{"compound": "cubic CuRh", "space_group": "Pm-3m", "method": "HSE", "calculated energy gap [eV]": 0.0}
{"compound": "tetragonal AlGa3In4P8", "space_group": "P-4m2", "method": "HSE", "calculated energy gap [eV]": 1.9}
{"compound": "monoclinic AlSiTe3", "space_group": "C2/m", "system": "+1.5% biaxial strain in the (001) plane, other dimensions held", "method": "DFT-LDA", "calculated energy gap [eV]": 1.0}
{"compound": "hexagonal Se2TlY", "space_group": "P6_3/mmc", "system": "+1% biaxial strain in the (0001) plane", "method": "HSE", "calculated energy gap [eV]": 1.8}
{"compound": "orthorhombic Rb2Se", "space_group": "Fdd2", "system": "on the lattice of Cs2Se", "method": "EV93", "calculated energy gap [eV]": 1.9}
{"compound": "tetragonal CaMgO2", "space_group": "P4/nmm", "method": "evGW0@r2SCAN", "calculated energy gap [eV]": 5.1}
{"compound": "hexagonal Au2Ga", "space_group": "P6_3/mmc", "method": "GGA-PBEsol", "calculated energy gap [eV]": 0.0}
{"compound": "CN", "space_group": "Pnnm", "method": "DFT-LDA", "calculated energy gap [eV]": 3.8}
{"compound": "RbSrCaO6I", "space_group": "R3", "method": "r²SCAN", "calculated energy gap [eV]": 3.4}
{"compound": "trigonal GeHf3Sn2", "space_group": "P3m1", "method": "HSE03", "calculated energy gap [eV]": 0.0}
{"compound": "Cu2CdGeTe4", "space_group": "I-42m", "method": "HSE", "calculated energy gap [eV]": 0.7}
{"compound": "monoclinic AlBi3Ga4P2", "space_group": "Cm", "method": "r²SCAN", "calculated energy gap [eV]": 0.0}
{"compound": "rhombohedral AsF3O4Sn3", "space_group": "R3", "system": "on the lattice of Sn3PO4F3", "method": "r2SCAN+rVV10", "calculated energy gap [eV]": 3.6}
{"compound": "chalcopyrite CuInTe2", "method": "GGA-PBEsol", "remark": "doubtful: the gap is so narrow that the bands may be crossed or inverted", "calculated energy gap [eV]": 0.0, "expt.": "band gap = 0.95 eV"}
{"compound": "rhombohedral TeZn", "space_group": "R3m", "method": "HSE", "calculated energy gap [eV]": 2.2, "expt.": "TeZn (F-43m): band gap = 2.39 eV (2 K)"}
{"compound": "monoclinic S6Se2SnTiZr2", "space_group": "Cm", "method": "HISS", "remark": "doubtful", "calculated energy gap [eV]": 0.5}